{"compound": "Sc4In3AlN8", "space_group": "Pmm2, orthorhombic", "system": "phosphorus atom occupying a nitrogen lattice site (P_N) (site 3 of 6), site fraction 1/16", "method": "mBEEF", "calculated maximum gap around the Fermi energy [eV]": 0.585, "calculated highest occupied to lowest unoccupied eigenvalue gap [eV]": 0.585}
{"compound": "CdHgSeTe", "space_group": "Pmc21", "system": "P substituting for Te, 25% P", "method": "hybrid DFT (HSE06)", "calculated maximum gap around the Fermi energy [eV]": 0.682, "calculated highest occupied to lowest unoccupied eigenvalue gap [eV]": 0.000}
{"compound": "Pb2CdSn3S6", "space_group": "P-1, triclinic", "method": "hybrid DFT (HSE06)", "calculated maximum gap around the Fermi energy [eV]": 0.715, "calculated highest occupied to lowest unoccupied eigenvalue gap [eV]": 0.715}
{"compound": "Cd3ZnS2Te2", "space_group": "Pm, monoclinic", "system": "arsenic atom occupying a sulfur lattice site (As_S) (next to 4 Cd), site fraction 1/8", "method": "DFT-LDA", "calculated maximum gap around the Fermi energy [eV]": 0.514, "calculated highest occupied to lowest unoccupied eigenvalue gap [eV]": 0.000}
{"compound": "Bi2O2Te", "space_group": "I4/mmm, tetragonal", "system": "platinum atom occupying a bismuth lattice site (Pt_Bi), site fraction 1/10", "method": "hybrid DFT (HSE06)", "calculated maximum gap around the Fermi energy [eV]": 1.199, "calculated highest occupied to lowest unoccupied eigenvalue gap [eV]": 0.000}
{"compound": "HgO", "space_group": "P3221", "system": "Se substituting for Hg, 1 in 12", "method": "r2SCAN+rVV10", "calculated maximum gap around the Fermi energy [eV]": 0.778, "calculated highest occupied to lowest unoccupied eigenvalue gap [eV]": 0.487, "experiment": "undoped HgO (Pnma): band gap = 2.2 eV (at an unstated temperature)"}
{"compound": "ZnIn2TiO6", "space_group": "R3", "system": "neutral O interstitial, 40-atom cell", "method": "hybrid DFT (HSE06)", "calculated maximum gap around the Fermi energy [eV]": 4.128, "calculated highest occupied to lowest unoccupied eigenvalue gap [eV]": 4.128}
{"compound": "Y3Sc2InN6", "space_group": "C2, monoclinic", "system": "strontium atom occupying an yttrium lattice site (Sr_Y) (site 1 of 3), site fraction 1/9", "method": "hybrid DFT (HSE06)", "calculated maximum gap around the Fermi energy [eV]": 1.766, "calculated highest occupied to lowest unoccupied eigenvalue gap [eV]": 0.000}
{"compound": "rhombohedral BiAlO3", "system": "tantalum atom occupying an aluminum lattice site (Ta_Al), site fraction 1/8", "method": "r2SCAN+rVV10+SOC", "calculated maximum gap around the Fermi energy [eV]": 2.001}
{"compound": "baryte-type CsMnO4", "method": "hybrid DFT (HSE06)", "calculated maximum gap around the Fermi energy [eV]": 3.710, "calculated highest occupied to lowest unoccupied eigenvalue gap [eV]": 3.710}
{"compound": "Cd5Zn3Se2Te6", "space_group": "R3m, rhombohedral", "system": "neutral selenium self-interstitial (Se_i), cell size N_atoms = 48", "method": "DFT (PBEsol)", "calculated maximum gap around the Fermi energy [eV]": 0.312, "calculated highest occupied to lowest unoccupied eigenvalue gap [eV]": 0.312}
{"compound": "VB2F8", "space_group": "C2/m, monoclinic", "system": "neutral lithium interstitial (Li_i), cell size N_atoms = 33", "method": "vdW-DF-C09", "calculated maximum gap around the Fermi energy [eV]": 0.707, "calculated highest occupied to lowest unoccupied eigenvalue gap [eV]": 0.000}